Calculated properties

## Cd3BAsO3 (space group P63/mmc), on the lattice of Ca3BAsO3
GGA-PBEsol results
calculated energy band gap: 0.00 eV

## AgO2Sc (space group P63/mmc, no. 194), at 16 GPa
mTASK results
calculated energy band gap: 3.08 eV
measured: AgO2Sc (R-3m) at ambient pressure: optical gap = 3.8 eV (powder, diffuse reflectance)

## YCuSi (space group P-6m2)
AM05 results
calculated energy band gap: 0.00 eV

## Ni2Si2Zn (space group I4/mmm, no. 139)
HSE06 results
calculated energy band gap: 0.00 eV

## GeSi3Sn2 (space group P3m1, no. 156)
r²SCAN results
remark: doubtful: the gap is so narrow that the bands may be crossed or inverted
calculated energy band gap: 0.13 eV

## AlLuO6W (space group P312, no. 149), on the lattice of LaAlWO6
mBEEF results
calculated energy band gap: 3.34 eV

## yuanjiangite (AuSn), +1.2% biaxial strain in the (0001) plane
vdW-DF results
calculated energy band gap: 0.00 eV
measured: unstrained AuSn (B8_1, P63/mmc): band gap = 0 eV (a metal, no gap)

## Zr2MoC (space group P-6m2)
GGA-PBEsol results
calculated energy band gap: 0.00 eV